Formula, Symmetry, Case, Functional, Remark, Result, measured
WMoO6, -, "sheet, -1.5% biaxial strain in its plane", hybrid DFT (HSE06), -, computed smallest direct gap 1.990 eV, -
trigonal ZnAl2SnO6, "P-3m1, trigonal", -, B3LYP, -, computed band gap 0.48 eV, -
trigonal SiGe, "P3m1, trigonal", +1.2% [11-20] uniaxial strain, DFT (PBEsol), -, unit-cell edge length a 3.925 Å; lattice constant c 12.84 Å; crystallographic density D_x 3.877 g/cm3; avg. NN distance r_NN 2.386 Å; minimum first-shell coordination distance d_min of Ge 2.403 Å; distance from germanium to the furthest atom in its first coordination sphere 2.471 Å, -
YFeO3, Pm-3m, -, SevenNet-0 (machine-learned potential), -, B_0 171 GPa, -
cobalt aluminate spinel, -, -, DFT (PBEsol), not the ground state; without LO-TO splitting, highest-frequency Γ mode without LO–TO splitting 753 cm-1, "highest zone-centre phonon 755 cm⁻¹ (single crystal, Raman)"
cadmium bromide (CdBr2), -, two-dimensional crystal, DFT (PBE), -, lowest ω_opt(Γ) (< 0 if imaginary) 69.01 cm-1, -
monoclinic MgCoO2, "Cm, monoclinic", -, hybrid DFT (HSE06), not the ground state, net magnetization 0.75 μ_B/atom, -
monoclinic Ge4SSe2Te, "Pm, monoclinic", +1.12% shear deformation between [100] and [010], rev-vdW-DF2, doubtful, electron band mass 0.22 m_0, -
trigonal zinc germanium nitride (ZnGeN2), "P3m1, trigonal", -, DFT (PBE), -, crystallographic density D_x 5.752 g/cm3; avg. NN distance r_NN 1.899 Å; unit-cell edge length a 3.214 Å; lattice constant c 5.358 Å; min. NN distance for Zn 1.982 Å, -
rhombohedral lithium hexachloroniobate (LiNbCl6), "R-3, rhombohedral", -, GW (G₀W₀@PBE), -, computed band gap 3.82 eV, -
3R-indium monoselenide, -, +1.6% [11-20] uniaxial strain, PBE+D3(BJ), -, mean transverse strain ε_trans -0.464 %, -
hexagonal AlCu, "P-6m2, hexagonal", +2% [1-100] uniaxial strain, DFT (PBEsol), without LO-TO splitting, highest-frequency Γ mode without LO–TO splitting 333 cm-1, -
GaSe, P-6m2, -, PBE+D3(BJ), -, atomic volume 24.4 Å³/atom, volume 24.14 Å³/atom (diffraction)
trigonal niobium disulfide (NbS2), "P-3m1, trigonal", -, PET-OMat-S (machine-learned potential), doubtful: it includes the strain energy of another functional's geometry, formation energy -0.97 eV/atom, NbS2 (phase not stated): formation enthalpy -356 kJ/mol (298.15 K)
trigonal KAu3O2, "P-3m1, trigonal", -, MACE-MPA-0 (machine-learned potential), doubtful: it relaxed to a cell whose proportions differ from the given one's by over 8%, formation energy -0.43 eV/atom, -
wurtzite gallium arsenide, -, +1.2% [0001] uniaxial strain, GFN1-xTB (tight binding), -, strain-induced change in total energy 1.153 meV per atom; uniaxial stress (tension positive) 1.261 GPa, -
cubic copper peroxide (CuO2), "Fd-3m, cubic", -, PBE+U, -, electronic DOS in a window of about ±0.4 eV centered on the Fermi energy 0.771 states/eV per atom; spin polarization ratio near the Fermi energy 72.08 %; largest local spin magnetic moment μ_spin 0.463 μB, -
monoclinic Sn3Ge5, "Cm, monoclinic", +4.5% shear deformation between [010] and [100], DFT (PBEsol), -, electronic DOS in a window of about ±0.2 eV centered on the Fermi energy 0.159 states/eV per atom, -
orthorhombic RuCo4Si10, "Immm, orthorhombic", (001) plane strained biaxially by +0.75%, DFT (PBE), -, atomic volume 13.4 Å³/atom, -
tetragonal yttrium oxide (Y2O3), "P4_2/mcm, tetragonal", -, SevenNet-l3i5 (machine-learned potential), -, formation energy -3.22 eV/atom, Y2O3 (Ia-3): formation enthalpy -1907 kJ/mol (298 K)
orthorhombic Cd2ZnS2Se, "Imm2, orthorhombic", +3% [100] uniaxial strain, DFT (PBEsol), -, electron band mass 0.10 m_0, -
Cd2PCl, -, "two-dimensional crystal, +2.4% in-plane uniaxial strain perpendicular to the shortest lattice vector, other dimensions fixed", MS2, doubtful, ionization energy 4.63 eV, -
orthorhombic In3AlP2As2, "Pmm2, orthorhombic", (001) plane strained biaxially by +1.5%, DFT (PBE), -, unit-cell edge length a 4.261 Å; b-axis length 4.276 Å; lattice constant c 11.74 Å; crystallographic density D_x 4.529 g/cm3; avg. NN distance r_NN 2.559 Å; minimum first-shell coordination distance d_min of In 2.592 Å, -
WHfSTe3, -, two-dimensional crystal, hybrid DFT (HSE06), -, computed band gap 0.00 eV, -
monoclinic Ti3SiO8, "C2/m, monoclinic", lattice fixed to that of Ge3SiO8, DFT (r2SCAN), -, electron band mass 0.87 m_0, -
tetragonal lithium indium diselenide (LiInSe2), "P-4m2, tetragonal", -, DFT (r2SCAN), -, electron band mass 0.19 m_0, -
orthorhombic SrMnCO2, "Pmmm, orthorhombic", -, DFT (PBEsol), -, atomic volume 11.3 Å³/atom, -
tetragonal SiSeH2, "P4/mmm, tetragonal", -, PET-OMAD-S (machine-learned potential), without LO-TO splitting, highest-frequency Γ mode without LO–TO splitting 1441 cm-1, -
Mg2STe, P3m1, -, HSE06@PBE, -, computed band gap 2.32 eV, -
tetragonal calcium titanate, "I4/mcm, tetragonal", +1.5% [100] uniaxial strain, rigid-ion Morse (force field), -, atomic volume 11.4 Å³/atom, "unstrained CaTiO3 (I4/mcm): volume 11.76 Å³/atom (298 K, diffraction)"
monoclinic ZrTi3Si2Ge2, "Pm, monoclinic", -, DFT (r2SCAN), -, electronic DOS in a window of about ±0.2 eV centered on the Fermi energy 0.362 states/eV per atom, -
AlBAs2, -, two-dimensional crystal, DFT-LDA, -, ionization energy 5.20 eV, -